First-principles data

TaNi4Be (R3m) | r²SCAN | volume: 11.0 Å³/atom
Tl2CS3 (C2/c) | r2SCAN+rVV10 | volume: 23.7 Å³/atom
Cs2WSiN4 (F-43m, No. 216) | r²SCAN | volume: 17.8 Å³/atom
RbLa2Au4 (I4/mmm, No. 139) | r²SCAN | volume: 28.2 Å³/atom
SbAs2I9 (P1, No. 1) | r2SCAN+rVV10 | volume: 38.7 Å³/atom
Sm2MgSiO6 (P21/c, No. 14) | r²SCAN | volume: 10.6 Å³/atom
Hf15MoC16 (R-3m, No. 166) | r²SCAN | volume: 12.3 Å³/atom
CuMg5O6 (C2/m) | HSE | volume: 9.3 Å³/atom
AgCu5Pt6O12 (P2/m, No. 10) | r²SCAN | volume: 12.1 Å³/atom
tetragonal LiYF4 | rVV10 | volume: 12.2 Å³/atom; vs experiment: volume = 11.93 Å³/atom (diffraction)
RbNaAgSeCl (Cmc21, No. 36) | optB86b-vdW | volume: 27.6 Å³/atom
Ba2TiO4 (P21/c) | r²SCAN | volume: 17.8 Å³/atom; vs experiment: volume = 17.65 Å³/atom (diffraction)
CsPb (I41/acd, No. 142) | r2SCAN+rVV10 | volume: 46.8 Å³/atom
FeTi2N3 (P21/m) | r²SCAN | volume: 9.5 Å³/atom
Ca2MgTe3 (C2/m) | r2SCAN+rVV10 | volume: 30.0 Å³/atom
AgSc31Se32S16 (P-1, No. 2) | r2SCANh | volume: 23.3 Å³/atom
Ho2W3O12 (R-3c, No. 167) | r²SCAN | volume: 21.6 Å³/atom
ordered Zr1.5Ti0.5Te (P4mm, No. 99) | optB86b-vdW | volume: 23.3 Å³/atom
Li15Mg3N7 (P3m1, No. 156) | r²SCAN | volume: 9.1 Å³/atom
BiScSnO6 (P42nm, No. 102) | r2SCAN+rVV10 | volume: 12.6 Å³/atom
V4S7 (C2/m, No. 12) | r2SCAN+rVV10 | volume: 17.8 Å³/atom
Hf2TaC2Sb (P63/mmc, No. 194) | r²SCAN | volume: 15.1 Å³/atom
Ge4TeSe3 (P63mc) | r2SCAN+rVV10 | volume: 25.0 Å³/atom
spinel ZnCo2O4 | r2SCAN+U | volume: 9.4 Å³/atom
LuHf2TaC4 (R-3m, No. 166) | r²SCAN | volume: 12.5 Å³/atom
Ir3Au2B2 (P63/mmc, No. 194) | r²SCAN | volume: 13.2 Å³/atom
NbV2S4 (P21/m) | r²SCAN | volume: 18.8 Å³/atom
β-BiFeO3 (Pnma, No. 62) | r2SCAN+U | volume: 12.0 Å³/atom; vs experiment: BiFeO3 (R3c): volume = 12.46 Å³/atom (298 K, diffraction)
WO(PO4)F (Cmcm, No. 63) | HSE06+D3 | volume: 15.8 Å³/atom
Ac4CdP4Te (P3m1, No. 156) | r²SCAN | volume: 31.9 Å³/atom
KV2Mo2O8(AsO4) (P-1, No. 2) | r2SCAN+rVV10 | volume: 14.8 Å³/atom
Zr5Nb3N8 (Im-3m) | GGA-PBEsol | volume: 11.3 Å³/atom